DFT results

With PBE, we obtain for the (010) surface of Hg2ZnTe3 (Imm2) (6.9 Å film) an ionisation energy of 5.05 eV.
As measured, SnO (P4/nmm) has an ionisation energy of 4.65 eV (film, p-type, measured in air, photoelectron spectroscopy in air). With rev-vdW-DF2, we obtain for a nanosheet of SnO (Pmn2₁) (3 ML) an ionisation energy of 5.21 eV.
With WC, we obtain for the (001) surface of karrooite (MgTi2O5) (Cmcm) (10.0 Å film) an ionisation energy of 5.93 eV.
Calculations on a (112̄0)-oriented surface of Ga₃Al₂P₅ (R3m) (d_slab = 3.9 Å) with PBE yield an ionisation energy of 5.79 eV.
With PBEsol, we obtain for a (010)-oriented surface of MgCdZn₂O₄ (Amm2) (d_slab = 7.9 Å) an ionisation energy of 5.59 eV.
Calculations on a (110)-oriented surface of Si₂CGe (Pmc2₁) (d_slab = 6.0 Å) with PBE yield an ionisation energy of 4.91 eV.
With HSE06@PBE, we obtain for a (110)-oriented surface of HfSiO₄ (F4̄3m) (d_slab = 5.8 Å) an ionisation energy of 9.01 eV.
Calculations on a (100) film of In2NP (about 8 Å thick (on the ordered crystal's own axes), with As for the outermost P) with HSEsol yield an ionisation energy of 5.78 eV.
Calculations on a (100)-oriented surface of In₂AlN₃ (Cmc2₁) (d_slab = 10.2 Å) with PW91 yield an ionisation energy of 5.10 eV.
With HSE06@PBE, we obtain for a (101̄0)-oriented surface of InAlO₃ (P6₃/mmc) (d_slab = 11.3 Å) an ionisation energy of 6.84 eV.
Calculations on the (100) surface of matlockite (PbFCl) (P4/nmm) (10.2 Å film) with LDA yield an ionisation energy of 6.59 eV.
With PBE, we obtain for a (112̄0)-oriented surface of Al₂NP (P3m1) (d_slab = 5.2 Å) an ionisation energy of 5.36 eV.
With rev-vdW-DF2, we obtain for a nanosheet of orthorhombic PdS₂ (2 ML) an ionisation energy of 5.37 eV.
With PBEsol, we obtain for the (11-20) surface of InAlAsSb (P3m1) (6.5 Å film) an ionisation energy of 5.10 eV.
With PBEsol, we obtain for a (010)-oriented surface of In₂GaAsP₂ (Cc) (d_slab = 6.2 Å) an ionisation energy of 5.23 eV.
As measured, TiO2 (P42/mnm) has an ionisation energy of 8 eV ((110) face). With PBEsol, we obtain for a (100)-oriented surface of rutile TiO₂ (P4₂/mnm) (d_slab = 13.9 Å) an ionisation energy of 7.61 eV.